Task: estimate the PBEsol result for monoclinic ordered Ta₂In₀.₅Ga₀.₅ (C2/m, #12).
Answer: atomic volume 17.7 Å^3/atom

Q: What does r²SCAN give for Ti4CN3 (Cmmm) (-1.6% uniaxial strain along [010])?
A: The atomic volume is 9.6 Å^3/atom.

Q: What does SevenNet-l3i5+D3(BJ) (machine-learned potential) give for C12H24N2Se2 (P-1)?
A: The atomic volume is 8.7 Å^3/atom.

Q: What does HSE06 give for tetragonal ordered In₀.₂₅Ga₀.₅Al₀.₂₅Sb (I4̄, #82)?
A: The atomic volume is 30.4 Å^3/atom.

Measurements on Ni5Lu (P6/mmm) find a volume of 13.39 Å³/atom (diffraction).
Q: What does HSE06 give for hexagonal Ni₅Lu (P6/mmm, #191) (remark: doubtful)?
A: The atomic volume is 13.4 Å^3/atom.

Task: estimate the PBEsol result for Sr2RuS4 (I4/mmm) (at 4 GPa).
Answer: atomic volume 21.0 Å^3/atom

Task: estimate the rSCAN result for trigonal Cu₂Pd₃Mg (P3̄m1, #164) (biaxial ε∥ = +3%, (101̄0) plane).
Answer: atomic volume 14.4 Å^3/atom

Q: What does r²SCAN give for tetragonal LaKTe₄ (P4/nbm, #125)?
A: The atomic volume is 36.6 Å^3/atom.

Task: estimate the r²SCAN result for monoclinic Ga₂ZnCu₂S₅ (Cm, #8).
Answer: atomic volume 18.8 Å^3/atom

Q: What does PBEsol give for tetragonal PbAgSeF (P4/nmm, #129) (biaxial ε∥ = +2%, (001) plane)?
A: The atomic volume is 19.7 Å^3/atom.

Q: What does HISS give for orthorhombic PdZrSi (Pnma, #62) (P = 4 GPa)?
A: The atomic volume is 15.9 Å^3/atom.

Q: What does vdW-DF3-opt1 give for tetragonal LiPd₈ (I4/mmm, #139)?
A: The atomic volume is 14.5 Å^3/atom.

Task: estimate the r2SCAN+D3(BJ) result for monoclinic NbOBrI₂ (C2/m, #12) (biaxial ε∥ = -0.5%, (010) plane).
Answer: atomic volume 29.1 Å^3/atom

Q: What does PBEsol give for hexagonal Zr₈Mg (P6/mmm, #191)?
A: The atomic volume is 21.9 Å^3/atom.

Experimentally, Au2Nb3 (I4/mmm) has a volume of 17.34 Å³/atom (diffraction).
Q: What does PBEsol give for tetragonal Au₂Nb₃ (I4/mmm, #139)?
A: The atomic volume is 17.3 Å^3/atom.

Q: What does PBEsol give for Ag2InGaO4 (P-31m)?
A: The atomic volume is 13.2 Å^3/atom.